Simulation summary

With DFT-PBEsol, we obtain for a (001)-oriented surface of scheelite-type AgO4I (8.8 Å slab) a calculated energy band gap of 0.00 eV. As measured, bulk AgO4I (I41/a) has an optical gap of 1.69 eV (powder, direct, UV-vis diffuse reflectance).
With DFT (LDA), we obtain for a (001)-oriented surface of B20 ruthenium monosilicide (11.7 Å slab) a WF of 4.92 eV.
Calculations on ordered In0.5Ga0.5Se [#160] with revTPSS (remark: doubtful: it includes the strain energy of another functional's geometry) yield a ΔEf of -0.50 eV per atom.
With DFT-PBEsol, we obtain for Ta2Nb4O15 [#8] a calculated energy band gap of 2.69 eV.
Calculations on a (001)-oriented surface of FeTi2S4 [#12] (15.2 Å slab) with DFT-r2SCAN yield a WF of 5.07 eV.
Calculations on a two-dimensional (2D) nanosheet of alpha-germanium(II) selenide [#62] (4-layer) with rev-vdW-DF2 yield a calculated lowest direct band-gap energy E_dir of 0.885 eV. Experiment gives GeSe (Pnma) a smallest direct gap of 1.52 eV (nanostructure, 4 layers, diffuse reflectance).
Calculations on a neutral phosphorus vacancy (VP) (site 3 of 3) in ordered InP0.6Sb0.4 [#8] (30-atom supercell) with DFT-PBEsol yield a calculated energy gap between occupied and unoccupied states of 0.000 eV.
With WC, we obtain for ordered SnSe0.5S0.5 [#123] a cell volume per atom of 24.9 Å3/atom.
With SCAN, we obtain for niobium monophosphide (NbP) [#109] (remark: doubtful: it includes the strain energy of another functional's geometry) a ΔEf of -1.07 eV per atom.
With HSE06@PBE, we obtain for a neutral selenium vacancy (VSe) (6-fold site) in a sheet of diyttrium triselenide (Y2Se3) (35-atom supercell) a VBM depth below vacuum of 5.48 eV.
With DFT-PBE, we obtain for a neutral germanium-on-silicon antisite defect (GeSi) (site 1 of 2) in Si2CGe [#26] (32-atom supercell) an average displacement of first-nearest-neighbor atoms away from the defect site of 0.074 Å and a maximum host-atom displacement of 0.079 Å.
With DFT-PBE, we obtain for Cd3ZnTe4 [P-43m] a maximum phonon frequency at Γ (simulation cell) of 152.5 1/cm.
Calculations on a two-dimensional (2D) nanosheet of ordered CrSe0.5Te0.5 [#99] (3-layer) with DFT-PBE (remark: doubtful) yield a magnetization M of 0.14 μB per atom.
With DFT-HSE06, we obtain for a (110)-oriented surface of cubic cadmium(II) telluride (7.0 Å slab) a calculated energy band gap of 2.23 eV. In experiments on bulk CdTe (zinc blende, F-43m), the band gap is 1.5 eV.
With DFT-PBE, we obtain for Si6Sn5Ge [P31m] (remark: doubtful: it includes the strain energy of another functional's geometry) a formation energy referenced to the P63mc phases of SiSn and SiGe of 8.914 meV per atom.
Calculations on a selenium-for-arsenic substitution (SeAs) in CuPt-type GaAs0.5Sb0.5 (1 out of 7) with DFT-PBE yield an average DOS within approximately ±0.4 eV of the Fermi level of 0.118 states/eV per atom.
With DFT-PBEsol, we obtain for a (111)-oriented surface of fluorite-type barium dichloride (4.3 Å slab) a VBM depth below vacuum of 7.04 eV.
With PBE+D3(BJ), we obtain for Mg substituting for In (site 3 of 3) in In3Ga2AlSb6 [P3m1] (1 in 9) (remark: doubtful: it includes the strain energy of another functional's geometry) a ΔE_sub of 0.07 eV.
Calculations on InAl2Sb3 [P3m1] with PET-MAD-S 1.6+D3(BJ) (machine-learned potential) yield a cell volume per atom of 30.7 Å3/atom.
Calculations on the (11-20) surface of Y2ScGaN4 [R3m] (4.9 Å film) with r2SCAN+rVV10 yield a surface energy of 2.61 J/m2.
With PBEsol+D3(BJ), we obtain for a sheet of Ga2AsI [Cm] (1 layer) (remark: doubtful) a VBM depth below vacuum of 4.53 eV.
Calculations on a titanium-for-indium substitution (TiIn) in NaInSe2 [#166] (14.3% Ti-doped) with DFT-PBEsol yield a largest on-site spin moment of 0.580 μB.
With DFT-PBE, we obtain for a (001)-oriented surface of rocksalt lead monosulfide (17.7 Å slab) a surface energy of 0.17 J/m2.
With DFT-PBE, we obtain for CaNi2Si2 [#139] an average DOS within approximately ±0.4 eV of the Fermi level of 0.604 states/eV per atom.
Calculations on GaScO3 [#148] with r2SCAN0 yield a calculated energy band gap of 7.45 eV.
With revPBE, we obtain for a silver-for-zinc substitution (AgZn) in zinc silicon diarsenide (ZnSiAs2) [#160] (1 out of 7) an average DOS within approximately ±0.4 eV of the Fermi level of 0.219 states/eV per atom.
With DFT-PBE, we obtain for a neutral boron interstitial (B_i) in TaSiAs [#129] (+1% biaxial (001) strain, 24-atom supercell, elemental reference states) (remark: doubtful: it includes the strain energy of another functional's geometry) a formation energy E_f of 2.77 eV.
With DFT-PBEsol, we obtain for a (001)-oriented surface of GaNb4Se8 [#216] (5.2 Å slab) an average DOS within approximately ±0.2 eV of the Fermi level of 0.721 states/eV per atom.
Calculations on the (11-20) surface of Nb2CN [P3m1] (9.9 Å film) with DFT-PBE yield a WF of 3.83 eV.
Calculations on an antimony-for-silicon substitution (SbSi) in manganese silicon nitride (MnSiN2) [#33] (1 out of 8) with DFT-r2SCAN yield a total magnetization of the cell of 1 μB and a largest on-site spin moment of 3.913 μB.
Calculations on Hf substituting for Sc (site 1 of 2) in Sc2InN3 [P-3m1] (1 in 12) with DFT-PBEsol (remark: doubtful: it includes the strain energy of another functional's geometry) yield a ΔE_sub of -0.26 eV.
With DFT-PBE, we obtain for BaPt5 [#191] an average DOS within approximately ±0.4 eV of the Fermi level of 0.753 states/eV per atom.